DFT results

| Crystal | Symmetry | Case | Method | Longitudinal speed of sound in a polycrystal [km/s] | Transverse speed of sound in a polycrystal [km/s] | Elastic Debye temperature [K] | expt. |
|---|---|---|---|---|---|---|---|
| half-Heusler CdCuSb | - | - | PET-OMat-S (machine-learned potential) | 3.708 | 1.852 | 222.3 | - |
| Au (gold) | - | - | PET-MAD-S 1.6 (machine-learned potential) | 2.833 | 1.097 | 141.7 | longitudinal speed of sound = 3240 m/s (293 K, hard-drawn), transverse speed of sound = 1.2 km/s (polycrystal, 295 K), Debye temperature = 165 K (fcc) |
| Mo6CoPt | Pm-3, No. 200 | - | MACE-MPA-0 (machine-learned potential) | 5.784 | 2.624 | 355.3 | - |
| rock-salt germanium selenide | - | - | DFT-PBEsol | 4.763 | 2.913 | 344.3 | - |
| RbSnI3 (rubidium tin iodide) | Pm-3m, No. 221 | - | DFT-PBEsol | 2.596 | 1.361 | 126.1 | - |
| W3Pt | Pm-3m, No. 221 | - | EAM (force field) | 3.583 | 1.545 | 200.9 | - |
| half-Heusler TiNiSi | - | - | MACE-MPA-0 (machine-learned potential) | 6.767 | 3.702 | 504.7 | - |
| NaCl-type thallium iodide | - | - | PET-OMat-S (machine-learned potential) | 1.861 | 0.966 | 90.43 | TlI (Cmcm): Debye temperature = 103 K (polycrystal, calorimetric, specific heat at 1.7-20 K) |
| CdO (cadmium oxide) | Fm-3m, No. 225 | - | DFT-PBE | 4.894 | 2.402 | 335.8 | Debye temperature = 255 K (NaCl structure, diffraction, divalent-ion scattering factors, X-ray Debye-Waller factors) |
| Pb2NiMoO6 | Fm-3m, No. 225 | - | PET-OMat-S (machine-learned potential) | 5.000 | 2.572 | 366.4 | - |
| Mg3Sb2P4 | P-43m, No. 215 | - | MACE-MPA-0 (machine-learned potential) | 4.579 | 2.073 | 236.4 | - |
| CdTe (cadmium telluride) | Fm-3m, No. 225 | lattice parameters set to MnTe values | PET-OMat-S (machine-learned potential) | 4.274 | 1.898 | 221.4 | unstrained CdTe (zinc blende, F-43m): Debye temperature = 163 K (from elastic constants); unstrained CdTe (zincblende, F-43m): longitudinal speed of sound = 3.4 km/s (300 K), transverse speed of sound = 1.7 km/s (300 K) |
| In3GaN4 | Pm-3m, No. 221 | - | PET-OMAD-S (machine-learned potential) | 6.260 | 3.608 | 521.9 | - |
| cubic SrTiO3 | Pm-3m | - | PET-OMAD-S (machine-learned potential) | 7.907 | 4.657 | 675.4 | longitudinal speed of sound = 8.029 km/s (perovskite, cubic, 298 K, Hill average of single-crystal constants, ultrasonic pulse), transverse speed of sound = 4.77 km/s (perovskite, isotropic aggregate), Debye temperature = 515 K (from heat capacity below 9 K, on a single crystal) |
| ZnCo3C | Pm-3m, No. 221 | - | MACE-MPA-0 (machine-learned potential) | 6.325 | 3.363 | 512.3 | - |
| rock-salt lanthanum nitride | Fm-3m, No. 225 | - | SevenNet-l3i5 (machine-learned potential) | 5.264 | 2.604 | 327.9 | Debye temperature = 300 K (calorimetric) |